Computed values

We ran PBEsol on Ba3Sc2O5S (P4/mmm) and found that its calculated energy band gap is 2.73 eV.
In experiments on CaHCl (P4/nmm), the volume is 16.96 Å³/atom (diffraction). When PbFCl-type CaHCl is calculated with r2SCAN+rVV10, the volume per atom is 16.4 Å³/atom.
When NH4Ge3O4(BO4) (P-1) is calculated with r2SCAN, the ρ is 3.44 g cm⁻³, the E_hull (compound itself excluded from the hull) is 6 meV atom⁻¹ and the cohesive energy (E_coh) is 4.74 eV atom⁻¹.
We ran r2SCAN on CaLa2PtGe2 (201) (Pnma) and found that its work function φ is 3.11 eV.
We ran r2SCAN on CaLa2Se4 (I-42d) and found that its ρ is 5.66 g cm⁻³, its E_hull (compound itself excluded from the hull) is 15 meV atom⁻¹ and its cohesive energy (E_coh) is 5.19 eV atom⁻¹.
When TiC on 1.8 nm HfO2 and 0.7 nm SiO2, oxygen plane with 1 C and 2 N, contact plane with 4 Hf, second plane with 2 N is calculated with r2SCAN, the threshold voltage is -0.0844 V, the base-10 logarithm of the gate leakage current density is -2.25 A/cm², the channel charge Qch/q is 12.6 10¹²/cm² and the Φm,eff is 4.12 eV.
When Be(NH2)2 (I-42d) is calculated with r2SCAN, the volume per atom is 7.1 Å³/atom.
When ThZn2 (10-12) (P6/mmm) is calculated with PBE, the surface energy is 1.19 J/m^2.
When AcPd2Zn2 (I4/mmm) is calculated with r2SCAN, the volume per atom is 20.4 Å³/atom.
When PbHfS3 (Pnma) is calculated with a learned potential, on slabs that it relaxed and DFT didn't, the area-weighted surface energy of the Wulff shape (MLIP-relaxed slabs, no DFT relaxation) is 0.40 J/m^2, the Wulff area fraction of the main facet family from slabs relaxed with a machine-learning potential but not with DFT is 39 %, the flatness of the equilibrium crystal shape from slabs relaxed with a machine-learning potential rather than DFT is 1.34, the Wulff shape elongation (MLIP-relaxed slabs, no DFT relaxation) is 1.71 and the equilibrium morphology sphericity (slabs optimised by ML potential, not by DFT) is 0.83.
We ran r2SCAN on CH3/CN/H-terminated 3C-SiC(111) (1:1:1 site ratio, C face, ε = +0.8%) and found that its surface electron affinity is 6.14 eV.
When WOsB4 (10-11) (P-6m2) is calculated with r2SCAN, the surface energy is 3.09 J/m^2.